Simulation summary

Formula  Space group  System  Method  Remark  Result  experiment
Ruddlesden–Popper Ru2Sr3O7  #139  [110]–[001] shear strain: +1.8%  DFT-PBEsol  -  density of states within about 0.4 eV of the Fermi level 0.472 states/eV per atom; spin polarisation near the Fermi level -14.22 %; largest spin moment on one atom 0.995 μB; energy relative to the unstrained cell 0.821 meV/atom; shear stress 1.142 GPa  -
Cu3Au-type Mn3Ge  -  biaxial ε_∥ = +1.6%, (111) plane  DFT-PBEsol  -  net moment 1.3 μB per atom  unstrained Mn3Ge (D0_22, I4/mmm): saturation moment per atom = 0.23 μB (298 K, composition Mn3.4Ge)
hexagonal WLiRbO4  #173  -  TM  doubtful  hole mass (harmonic mean over directions) 4.853 m_e  -
rock-salt LaP  #225  -  DFT (LDA)  -  volume 26 Å³ per atom  volume = 27.18 Å³/atom (diffraction)
cubic PbSr3O4  #221  -  PBEsol+U  -  volume 17 Å³ per atom  -
Rb2TlScCl6  P4/mmm  -  rev-vdW-DF2  -  energy of formation -1.9 eV per atom  -
triclinic Cu3Na3Sb2Se2S6  #1  -  HLE16  -  mean electron mass 0.56 electron masses  -
tetragonal Al3Cu2Pt  #123  -  DFT-PBEsol  -  volume 13 Å³ per atom  -
CdZnO2  P3m1  +1% uniaxial strain along [1-100]  DFT-HSE06  -  computed smallest direct gap 1.285 eV  -
rhombohedral Co9TaHf2  #166  biaxial ε_∥ = +1.5%, (0001) plane  PET-OMAD-S (machine-learned potential)  -  energy relative to the unstrained cell 7.722 meV/atom; mean in-plane stress, positive in tension 6.569 GPa  -
cubic PtPdV6  #200  -  DFT-PBEsol  -  density of states within about 0.2 eV of the Fermi level 1.473 states/eV per atom  -
Pd6Si  P4/mmm  -  PET-OMat-S (machine-learned potential)  -  shear modulus (Hill average) 46.68 GPa; Young's modulus (Hill average) 127.3 GPa; elastic constant C11 195.8 GPa; elastic constant C12 142.3 GPa; elastic constant C13 129.1 GPa; elastic constant C33 208.2 GPa  -
demicheleite-(Br) (BiSBr)  #62  biaxially strained by +3.6% in the (010) plane, cell otherwise fixed  HSE06@PBE  -  computed smallest direct gap 2.861 eV  BiSBr (Pnma): smallest direct gap = 2.03 eV (film, photothermal deflection spectroscopy)
cubic TaK2Br6  #225  -  DFT-HSE06  doubtful: the cells may be in different spin or electronic states, so their differences needn't come from the stated change  density of states within about 0.2 eV of the Fermi level 0.913 states/eV per atom  -
rhombohedral GaLaBi2O6  #146  -  DFT-PBEsol  -  mean electron mass 0.93 electron masses  -
tetragonal SnAuSb  #129  -  DFT-PBEsol  -  volume 25 Å³ per atom  -
tetragonal Pd3Cr  #139  biaxial ε_∥ = -2.4%, (001) plane  DFT-PBEsol  -  energy relative to the unstrained cell 11.89 meV/atom; mean in-plane stress, positive in tension -6.142 GPa  -
monoclinic Rb2AsSnH  #11  -  DFT-PBEsol  -  shear modulus (Hill average) 8.40 GPa; Young's modulus (Hill average) 21.95 GPa; Poisson's ratio (Hill average) 0.306; longitudinal speed of sound in a polycrystal 2.764 km/s; transverse speed of sound in a polycrystal 1.461 km/s  -
cubic Fe4ReV  #216  biaxial ε_∥ = -1%, (001) plane  PBEsol+DMFT  -  largest lasting moment of a d shell in the paramagnet 0.615 μB; largest instantaneous moment of a d shell 1.893 μB; mass enhancement of the quasiparticles 1.711  -
monoclinic C5H5ClIAs  #11  -  PBEsol+D3(BJ)  -  computed band gap 2.2 eV  -
monoclinic ZrIn2Se3  #11  biaxial ε_∥ = +1.2%, (010) plane  r²SCAN+rVV10  -  longest distance from In to its first shell of neighbours 3.617 Å; strain normal to the (010) plane -0.328 %  -
hexagonal CuLiSe  #194  -  DFT-r2SCAN  -  hole mass (harmonic mean over directions) 0.234 m_e; shear modulus (Hill average) 15.42 GPa; Young's modulus (Hill average) 41.90 GPa; elastic constant C11 129.1 GPa; elastic constant C12 91.36 GPa  -
orthorhombic ZrPbO3  #38  -  DFT-r2SCAN  -  volume 15 Å³ per atom  volume = 14.36 Å³/atom (diffraction)
trigonal Mg5CaAs4  #164  -  DFT-PBEsol  -  hole mass (harmonic mean over directions) 0.200 m_e; shear modulus (Hill average) 30.88 GPa; Young's modulus (Hill average) 78.06 GPa; elastic constant C11 102.5 GPa; elastic constant C12 44.13 GPa  -
hexagonal FeMn  #183  -  DFT-r2SCAN  -  density of states within about 0.2 eV of the Fermi level 0.585 states/eV per atom; spin polarisation near the Fermi level -42.71 %; largest spin moment on one atom 3.740 μB  -
Fe7Ru3PdNi3  P4mm  -  PET-OMat-S (machine-learned potential)  -  elastic constant C44 125.3 GPa; Poisson's ratio (Hill average) 0.246; longitudinal speed of sound in a polycrystal 5.210 km/s; transverse speed of sound in a polycrystal 3.023 km/s; elastic Debye temperature 433.9 K  -
C20H28Br2O4  P21/c  at 4 GPa  HSEsol  -  computed smallest direct gap 4.715 eV  -
trigonal Zn2LaSrSi2  #164  biaxial ε_∥ = +2.25%, (0001) plane  DFT-PBEsol  -  density of states within about 0.2 eV of the Fermi level 0.424 states/eV per atom; energy relative to the unstrained cell 10.20 meV/atom; mean in-plane stress, positive in tension 3.196 GPa  -
monoclinic Zn4Ru2Y3  #12  biaxial ε_∥ = +2%, (001) plane  HSEsol  -  computed band gap 0.0 eV  -
In2Al6Sb5As3  P3m1  -1% biaxial strain in the (0001) plane  PET-OMAD-S (machine-learned potential)  -  volume 28 Å³ per atom  -
RuPtCu2Al2  Fmm2  -  DFT-r2SCAN  -  volume 14 Å³ per atom  -
cubic Cu3Si  #225  -  DFT-HSE06  -  elastic constant C44 91.68 GPa; Poisson's ratio (Hill average) 0.392  -